First-principles data

| formula | space group | case | measured | method | remark | calculated smallest valence-to-conduction band gap at the same k-point [eV] |
|---|---|---|---|---|---|---|
| Sn3Pb3S2Te4 | Pm | ε_[100] = -0.5%, uniaxial | - | HSE06 | - | 0.338 |
| PbZn5Se4Te2 | P3m1 | in the PbCd5Se4Te2 lattice | - | B3LYP | doubtful: a control may not isolate what it is meant to, or may not be quite as described | 0.644 |
| lithium niobate-type ZnGeO3 | - | at 1.5 GPa | - | TPSSh | - | 3.035 |
| Zn3STe2 | P1 | - | - | PBEsol | - | 0.492 |
| chalcopyrite CuAlSe2 | - | - | band gap 2.7 eV (chalcopyrite, direct) | r2SCAN0 | - | 3.265 |
| Tl2CdGeO4 | I-4 | on the lattice of K2CdGeO4 | - | DD-RSH-CAM | - | 3.367 |
| C10H10AuN2S8 | P-1 | - | - | r2SCAN | - | 0.318 |
| barium bismuth copper selenide BaBiCuSe3 | Cmcm | - | - | B1WC | - | 2.215 |
| InAl2B2Sb4P | Imm2 | in the InAl2B2Sb4As lattice | - | PBEsol | - | 0.490 |
| FeGa2 intermetallic | Fddd | - | - | PBEsol | doubtful: the gap is so narrow that the bands may be crossed or inverted | 0.665 |
| hexagonal delafossite ScCuO2 | - | - | ScCuO2 (3-layer polytype, R-3m): optical gap 3.88 eV (powder, UV-vis absorption spectra) | CAM-B3LYP | - | 7.006 |
| SnGe4Te5 | Cm | -1% uniaxial strain along [100] | - | PBE0@PBE | doubtful | 0.913 |